Calculated properties

Task: estimate the DFT-LDA result for Ag3BiS4 (I-42m).
Answer: atomic volume 23 Å³/atom

Q: What does DFT (r2SCAN) give for SrBe2PAs (I4mm)?
A: The atomic volume is 18 Å³/atom.

Task: estimate the PET-OMat-S (machine-learned potential) result for Ba3SrC8 (C2).
Answer: atomic volume 23 Å³/atom

Q: What does DFT (PBEsol) give for SrCaPt2Mg (Imm2)?
A: The atomic volume is 23 Å³/atom.

Q: What does MEAM (force field) give for bcc lithium metal (-2.4% uniaxial strain along [001])?
A: The atomic volume is 22 Å³/atom.
Measurements on unstrained Li (Im-3m) find a volume of 21.63 Å³/atom (293 K, diffraction).

Q: What does hybrid DFT (HSE06) give for Ta4WN5 (P-6m2)?
A: The atomic volume is 11 Å³/atom.

Q: What does PET-MAD-S 1.6 (machine-learned potential) give for WRu5Si4 (P4/mmm)?
A: The atomic volume is 13 Å³/atom.

Task: estimate the r2SCAN+SOC result for Nb2Pd3 (Immm) (-1.5% uniaxial strain along [010]).
Answer: atomic volume 16 Å³/atom

Q: What does PET-MAD-S 1.6 (machine-learned potential) give for Ca2Ag5AuGa4 (Immm)?
A: The atomic volume is 19 Å³/atom.

Task: estimate the GFN1-xTB (tight binding) result for InGaAlP3 (P3m1) (+0.5% biaxial strain in the (0001) plane).
Answer: atomic volume 23 Å³/atom

Q: What does SG4 give for Y6Zn2Al3In (I4mm)?
A: The atomic volume is 23 Å³/atom.

Task: estimate the GFN1-xTB (tight binding) result for In5NP3As (Imm2).
Answer: atomic volume 25 Å³/atom

Task: estimate the DFT-LDA result for InGaAsSb (P4mm).
Answer: atomic volume 25 Å³/atom

Q: What does DFT (r2SCAN) give for Rb2PdAsP (P21/m)?
A: The atomic volume is 30 Å³/atom.

Q: What does r2SCAN+SOC give for TiRu7 (Cmm2)?
A: The atomic volume is 14 Å³/atom.

Task: estimate the MS1 result for AuSn (Fddd).
Answer: atomic volume 22 Å³/atom
Experimentally, AuSn (P63/mmc) has a volume of 22.35 Å³/atom (diffraction).